Computed values

compound, space group, case, method, remark, result, experiment
TiSiO4, P2, -1.5% biaxial strain in the (100) plane, DFT (LDA), -, calculated smallest valence-to-conduction band gap at the same k-point 4.022 eV, -
V2STe2, P3m1, -, DFT (r2SCAN), doubtful: it includes the strain energy of another functional's geometry, formation enthalpy -0.6 eV atom⁻¹, -
ZrTiSe4, P-3m1, at the lattice parameters of ZrTiS4, DFT (LDA), -, density of states N(E) averaged over approximately EF ± 0.2 eV 0.267 states/eV per atom, -
fluorite-type CoSi2, -, uniaxial strain ε = -3% along [110], MACE-MPA-0 (machine-learned potential), -, frequency of the lowest Γ-point optical mode (negative values denote imaginary frequencies) 300.7 cm-1, -
AuMnSb, I-4m2, -, DFT (LDA), -, density of states N(E) averaged over approximately EF ± 0.4 eV 0.334 states/eV per atom; largest local spin magnetic moment μ_spin 3.928 Bohr magnetons, AuMnSb (F-43m): ordered moment 4.2 μB (for Mn)
VTa2NbC4, Pmm2, -, DFT (PBEsol), -, atomic volume 11 Å³ per atom, -
Sn3SiO8, Immm, biaxially strained by +0.75% in the (001) plane, DFT (PBEsol), -, atomic volume 11 Å³ per atom, -
hexagonal La2O3, -, -, PBE+D3(BJ), -, calculated smallest valence-to-conduction band gap at the same k-point 3.992 eV, "La2O3 (C-form, Ia-3): optical gap 5.6 eV (film, onset of strong absorption, UV absorption edge)"
Mg2InVO6, Cc, +3% biaxial strain in the (001) plane, DFT (PBE), -, calculated smallest valence-to-conduction band gap at the same k-point 1.878 eV, -
fcc Ti, -, -, DFT (PBE), -, atomic volume 17 Å³ per atom, Ti (P63/mmc): volume 17.66 Å³/atom (diffraction)
GaSb-I, -, uniaxial strain ε = +3% along [111], DFT (PBEsol), -, energy difference ΔE with respect to the unstrained lattice 7.186 meV per atom; axial stress under uniaxial loading (tensile positive) 2.710 GPa, -
IrAgNiAl9, P4mm, -, DFT (PBE), -, formation enthalpy -0.2 eV atom⁻¹, -
ScAu2FeO4, P-3m1, -, MACE-MPA-0 (machine-learned potential), not the ground state, atomic volume 14 Å³ per atom, -
chalcopyrite MgSiP2, I-42d, -, DFT (PBEsol), -, bulk elastic modulus 76 GPa, -
Sb2Se3, Pnma, "under uniaxial strain of -1.5% in the [001] direction, other dimensions fixed", PBE+D3(BJ), -, calculated band-gap energy 0.7 eV, unstrained Sb2Se3 (Pnma): band gap 1.2 eV (300 K)
Mo2Se3Te, P3m1, -1.2% biaxial strain in the (0001) plane, DFT (PBE), -, conduction-band effective mass 0.48 m_e, -